* α-quartz germanium(IV) oxide in #152, (0001)-plane biaxial strain: +3%, cell clamped out of plane: SG4 (remark: without LO-TO splitting) highest-frequency Γ mode without LO–TO splitting 914 cm-1 [measured: unstrained GeO2 (P3121): highest zone-centre phonon 960 cm⁻¹ (Raman)]
* IrSeF in #160: optB88-vdW V/N 17 Å3/atom
* inverse perovskite La3InN: PET-OMat-S (machine-learned potential) highest phonon frequency at q = 0 for the cell used in the calculation 304.3 cm-1
* Ag2CdGeS4 in #121, uniaxial strain ∥ [100]: -1%: r²SCAN E_strained − E_unstrained 0.200 meV/atom, longitudinal stress in uniaxial tension (+) or compression (−) -0.276 GPa